DFT results

Task: estimate the r2SCAN+rVV10 result for the (10-1) surface of MoS3 in P21/m.
Answer: work function 4.8 eV

Task: estimate the HSE06 result for RbAuCl4 in C2/c.
Answer: calculated band gap 3.2 eV
Experimentally, RbAuCl4 (C2/c) has an optical gap of 2.37 eV (layered ABX4 type, monoclinic, powder absorption spectroscopy).

Task: estimate the PBEsol result for Zr4Ni7Si8 in P-42m.
Answer: bulk modulus K 174 GPa

Task: estimate the r2SCAN result for KSc4As3Te2 in R-3m.
Answer: E_surf for the lowest-energy termination of the most easily formed face 0.61 J/m^2 and electron work function for the energetically most favorable surface orientation and termination 1.24 eV

Task: estimate the HSEsol result for Ag14In6Ga7IrO28 in P-3.
Answer: calculated band gap 1.2 eV

Task: estimate the r2SCAN+rVV10 result for the Sr3Ca2As3(0001) surface in P63/mcm.
Answer: work function 2.0 eV

Q: What does r2SCAN+rVV10 give for the VTc2Sb(211) surface in Fm-3m?
A: The work function is 4.4 eV.

Task: estimate the r2SCAN result for TiTa6V12WS38 in P3 (remark: the magnetic order is undecided).
Answer: magnetic moment per atom 0.3 μB/atom

Q: What does r2SCAN give for Ni3Be2 in I4/mmm?
A: The average volume per atom is 9 Å³ per atom.

Q: What does r2SCAN give for TlCu7Al6O14 in R-3?
A: The bulk modulus K is 174 GPa.

Task: estimate the PBEsol result for K3Pr4CuPd24O32 in Imm2 (remark: 4f moments left out; the magnetic order is undecided).
Answer: magnetic moment per atom 0.0 μB/atom

Task: estimate the G0W0 from r2SCAN (with r2SCAN's spin-orbit coupling added) result for Bi3ScO6 in R-3.
Answer: calculated ΔE_g (direct minus fundamental, SOC-corrected G0W0) 0.13 eV

Task: estimate the r2SCAN result for NH4MgF3 in I4/mcm.
Answer: magnetic moment per atom 0.0 μB/atom

Task: estimate the r2SCAN result for In2Al4O9 in P-3c1.
Answer: shear modulus G 109 GPa and Young's modulus 282 GPa

Task: estimate the r2SCAN+rVV10 result for CsRbNi9In11 in R3m.
Answer: E_f -0.2 eV per atom

Q: What does HSE06 give for Mg2Sc2Ti2O9 in P-3c1?
A: The E_f is -3.2 eV per atom.